DFT results

| crystal | space group | case | method | result | experimental value |
|---|---|---|---|---|---|
| Cl₅Cs₂GeI | I4mm | biaxially strained by +1.5% in the (110) plane | GGA-PBEsol | V/N 32.4 Å³/atom | - |
| wurtzite InP | - | uniaxial ε_[1-100] = +1.5%, ε⊥ = 0 | TASK | computed minimum direct band gap 1.728 eV | InP (P63mc): band gap = 1.42 eV (nanostructure, 300 K, photoluminescence) |
| hexagonal TeZn | P6₃mc | at 1 GPa | HSE | computed band gap Eg 2.36 eV | TeZn (P63mc): band gap = 2.3 eV (nanostructure, micro-photoluminescence of single nanowires at room temperature) |
| Mg₃STe₂ | P-3m1 | - | HSE | V/N 23.1 Å³/atom | - |
| SeSnTeZn | Pmn2₁ | - | r²SCAN+rVV10 | formation energy -0.38 eV/atom | - |
| InMnO₃ | P6₃/mmc | at 3 GPa | GGA-PBEsol | lowest zone-center optical phonon frequency (negative if imaginary) 84.17 cm⁻¹ | - |
| Cu2ZnGeTe4 | I-42m | - | HSE | computed minimum direct band gap 0.579 eV | - |
| In3Ga2PAs4 | Imm2 | - | GGA-PBEsol | bulk modulus K 62 GPa | - |